Calculated properties

crystal; symmetry; functional; result; experiment
trigonal Pr2GeBrCl; P3m1, trigonal; r²SCAN+rVV10 shifted to the HSE06 gap; "n∞ 3.56; electronic part of the relative permittivity (εel) 12.7; refractive index at 589 nm 2.21; long-wavelength birefringence 1.109; birefringence Δn at 589 nm 1.706; photon energy at which the direct absorption coefficient reaches 1 μm⁻¹ 0.77 eV"; -
PbLa2Br2; R-3m; r²SCAN shifted to the HSE06 gap + SOC; "n∞ 3.55; electronic part of the relative permittivity (εel) 12.6; refractive index at 589 nm 2.57; long-wavelength birefringence 0.905; birefringence Δn at 589 nm 0.906; photon energy at which the direct absorption coefficient reaches 1 μm⁻¹ 0.72 eV"; -
monoclinic CsGdBeF6; P2_1/m, monoclinic; r²SCAN shifted to the HSE06 gap; "n∞ 1.47; electronic part of the relative permittivity (εel) 2.15; refractive index at 589 nm 1.47; long-wavelength birefringence 0.010; birefringence Δn at 589 nm 0.011; Vd 120"; -
triclinic vanadium(IV) oxyfluoride (VOF2); P1, triclinic; r²SCAN+U shifted to the HSE06 gap; "n∞ 2.00; electronic part of the relative permittivity (εel) 4.02; refractive index at 589 nm 2.21; long-wavelength birefringence 0.309; birefringence Δn at 589 nm 0.474; photon energy at which the direct absorption coefficient reaches 1 μm⁻¹ 2.48 eV"; -
monoclinic RbBa2CrBr8; P2/m, monoclinic; r²SCAN+U+rVV10 shifted to the HSE06 gap; "n∞ 1.85; electronic part of the relative permittivity (εel) 3.43; refractive index at 589 nm 1.91; long-wavelength birefringence 0.031; birefringence Δn at 589 nm 0.035; Vd 16"; -
orthorhombic Rb2LiSbS4; Fddd, orthorhombic; r²SCAN+rVV10 shifted to the HSE06 gap; "n∞ 1.98; electronic part of the relative permittivity (εel) 3.91; refractive index at 589 nm 2.06; long-wavelength birefringence 0.048; birefringence Δn at 589 nm 0.055; Vd 16"; -
spinel Y2MgTe4; -; r²SCAN+rVV10 shifted to the HSE06 gap; "n∞ 2.64; electronic part of the relative permittivity (εel) 6.96; refractive index at 589 nm 3.03; photon energy at which the direct absorption coefficient reaches 1 μm⁻¹ 2.26 eV; calculated energy difference ΔE (absorption onset minus band gap) 0.96 eV; photon energy at which the direct absorption coefficient reaches 10 μm⁻¹ 2.78 eV"; -
BiInS2; R3m; r²SCAN+rVV10 shifted to the HSE06 gap; "n∞ 3.79; electronic part of the relative permittivity (εel) 14.4; refractive index at 589 nm 4.59; long-wavelength birefringence 0.195; birefringence Δn at 589 nm 0.417; photon energy at which the direct absorption coefficient reaches 1 μm⁻¹ 1.02 eV"; -
monoclinic CsTl2SeF; P2_1/m, monoclinic; r²SCAN+rVV10 shifted to the HSE06 gap; "n∞ 2.67; electronic part of the relative permittivity (εel) 7.14; refractive index at 589 nm 3.17; long-wavelength birefringence 0.522; birefringence Δn at 589 nm 1.141; photon energy at which the direct absorption coefficient reaches 1 μm⁻¹ 1.50 eV"; -
K2HgPo; Fm-3m; r²SCAN shifted to the HSE06 gap + SOC; "n∞ 2.88; electronic part of the relative permittivity (εel) 8.27; refractive index at 589 nm 3.80; photon energy at which the direct absorption coefficient reaches 1 μm⁻¹ 1.45 eV; calculated energy difference ΔE (absorption onset minus band gap) 0.00 eV; photon energy at which the direct absorption coefficient reaches 10 μm⁻¹ 1.77 eV"; -
CeNbO4; C2/c; r²SCAN+U shifted to the HSE06 gap; "n∞ 2.07; electronic part of the relative permittivity (εel) 4.29; refractive index at 589 nm 2.12; long-wavelength birefringence 0.077; birefringence Δn at 589 nm 0.082; Vd 29"; electronic permittivity 4.38 (polycrystal, oscillator fit to infrared reflectivity)
monoclinic Li3Sc2PuSe6; C2/m, monoclinic; r²SCAN shifted to the HSE06 gap; "n∞ 2.53; electronic part of the relative permittivity (εel) 6.39; refractive index at 589 nm 2.76; long-wavelength birefringence 0.205; birefringence Δn at 589 nm 0.331; photon energy at which the direct absorption coefficient reaches 1 μm⁻¹ 2.28 eV"; -
triclinic KNaCuBr4; P-1, triclinic; r²SCAN+rVV10 shifted to the HSE06 gap; "n∞ 2.05; electronic part of the relative permittivity (εel) 4.21; refractive index at 589 nm 2.27; long-wavelength birefringence 0.576; birefringence Δn at 589 nm 1.223; photon energy at which the direct absorption coefficient reaches 1 μm⁻¹ 1.86 eV"; -
rhombohedral NaGe3SbTe5; R3m, rhombohedral; r²SCAN shifted to the HSE06 gap + SOC; "n∞ 5.39; electronic part of the relative permittivity (εel) 29.0; refractive index at 589 nm 5.59; long-wavelength birefringence 0.736; birefringence Δn at 589 nm 2.392; photon energy at which the direct absorption coefficient reaches 1 μm⁻¹ 0.96 eV"; -
tetragonal TiGeO3; I4/m, tetragonal; r²SCAN+U+rVV10 shifted to the HSE06 gap; "n∞ 2.24; electronic part of the relative permittivity (εel) 5.00; refractive index at 589 nm 2.34; long-wavelength birefringence 0.018; birefringence Δn at 589 nm 0.018; photon energy at which the direct absorption coefficient reaches 1 μm⁻¹ 3.70 eV"; -
triclinic LaPdF6; P-1, triclinic; r²SCAN shifted to the HSE06 gap; "n∞ 1.74; electronic part of the relative permittivity (εel) 3.01; refractive index at 589 nm 1.77; long-wavelength birefringence 0.147; birefringence Δn at 589 nm 0.163; Vd 22"; -
trigonal In2TiF6; P-3m1, trigonal; r²SCAN+U shifted to the HSE06 gap; "n∞ 1.93; electronic part of the relative permittivity (εel) 3.71; refractive index at 589 nm 2.01; long-wavelength birefringence 0.070; birefringence Δn at 589 nm 0.092; Vd 15"; -
Cs3KPo2; P-4m2; r²SCAN shifted to the HSE06 gap + SOC; "n∞ 2.03; electronic part of the relative permittivity (εel) 4.10; refractive index at 589 nm 2.39; long-wavelength birefringence 0.001; birefringence Δn at 589 nm 0.004; photon energy at which the direct absorption coefficient reaches 1 μm⁻¹ 2.01 eV"; -
orthorhombic lead bromide chloride (PbBrCl); Pnma, orthorhombic; r²SCAN shifted to the HSE06 gap + SOC; "n∞ 2.38; electronic part of the relative permittivity (εel) 5.65; refractive index at 589 nm 2.52; long-wavelength birefringence 0.042; birefringence Δn at 589 nm 0.052; Vd 13"; -
monoclinic Ta2TeO8; C2/m, monoclinic; r²SCAN shifted to the HSE06 gap; "n∞ 1.90; electronic part of the relative permittivity (εel) 3.60; refractive index at 589 nm 1.93; long-wavelength birefringence 0.107; birefringence Δn at 589 nm 0.117; Vd 36"; -
rhombohedral ZnMoF6; R-3, rhombohedral; r²SCAN+U shifted to the HSE06 gap; "n∞ 1.61; electronic part of the relative permittivity (εel) 2.60; refractive index at 589 nm 1.64; long-wavelength birefringence 0.017; birefringence Δn at 589 nm 0.024; photon energy at which the direct absorption coefficient reaches 1 μm⁻¹ 4.53 eV"; -
triclinic Rb5PuO4; P-1, triclinic; r²SCAN+rVV10 shifted to the HSE06 gap; "n∞ 2.73; electronic part of the relative permittivity (εel) 7.47; refractive index at 589 nm 1.10; long-wavelength birefringence 0.655; birefringence Δn at 589 nm 0.499; photon energy at which the direct absorption coefficient reaches 1 μm⁻¹ 0.52 eV"; -
rhombohedral MgIn2IrO6; R3, rhombohedral; r²SCAN shifted to the HSE06 gap; "n∞ 2.39; electronic part of the relative permittivity (εel) 5.74; refractive index at 589 nm 2.00; long-wavelength birefringence 0.415; birefringence Δn at 589 nm 0.918; photon energy at which the direct absorption coefficient reaches 1 μm⁻¹ 1.65 eV"; -
monoclinic TlHgSbS3; P2_1/m, monoclinic; r²SCAN+rVV10 shifted to the HSE06 gap; "n∞ 3.15; electronic part of the relative permittivity (εel) 9.93; refractive index at 589 nm 3.97; long-wavelength birefringence 0.560; birefringence Δn at 589 nm 1.199; photon energy at which the direct absorption coefficient reaches 1 μm⁻¹ 1.93 eV"; -
Na2ThP2; P-3m1; r²SCAN shifted to the HSE06 gap; "n∞ 2.89; electronic part of the relative permittivity (εel) 8.35; refractive index at 589 nm 3.67; long-wavelength birefringence 0.340; birefringence Δn at 589 nm 0.728; photon energy at which the direct absorption coefficient reaches 1 μm⁻¹ 2.25 eV"; -
monoclinic KSmP2S7; P2_1/c, monoclinic; r²SCAN shifted to the HSE06 gap; "n∞ 2.21; electronic part of the relative permittivity (εel) 4.89; refractive index at 589 nm 2.30; long-wavelength birefringence 0.104; birefringence Δn at 589 nm 0.132; Vd 18"; -
Bi4Ta2O11; P-1; r²SCAN shifted to the HSE06 gap; "n∞ 2.31; electronic part of the relative permittivity (εel) 5.35; refractive index at 589 nm 2.40; long-wavelength birefringence 0.038; birefringence Δn at 589 nm 0.040; Vd 21"; -
monoclinic NaBaNbSe4; P2_1/m, monoclinic; r²SCAN+rVV10 shifted to the HSE06 gap; "n∞ 2.49; electronic part of the relative permittivity (εel) 6.22; refractive index at 589 nm 2.81; long-wavelength birefringence 0.100; birefringence Δn at 589 nm 0.153; photon energy at which the direct absorption coefficient reaches 1 μm⁻¹ 2.51 eV"; -
triclinic C16H20CoMo6N6O22; P-1, triclinic; r²SCAN+rVV10 shifted to the HSE06 gap; "n∞ 1.98; electronic part of the relative permittivity (εel) 3.92; refractive index at 589 nm 2.04; long-wavelength birefringence 0.273; birefringence Δn at 589 nm 0.317; Vd 19"; -
CuMgP2O7; P21/c; r²SCAN shifted to the HSE06 gap; "n∞ 1.67; electronic part of the relative permittivity (εel) 2.78; refractive index at 589 nm 1.69; long-wavelength birefringence 0.100; birefringence Δn at 589 nm 0.116; Vd 45"; -
tetragonal RbGdF4; P4/mmm, tetragonal; r²SCAN shifted to the HSE06 gap; "n∞ 1.48; electronic part of the relative permittivity (εel) 2.20; refractive index at 589 nm 1.49; long-wavelength birefringence 0.007; birefringence Δn at 589 nm 0.007; Vd 110"; -
tetragonal MgZnGeO4; P4_122, tetragonal; r²SCAN shifted to the HSE06 gap; "n∞ 1.82; electronic part of the relative permittivity (εel) 3.30; refractive index at 589 nm 1.84; long-wavelength birefringence 0.003; birefringence Δn at 589 nm 0.003; Vd 48"; -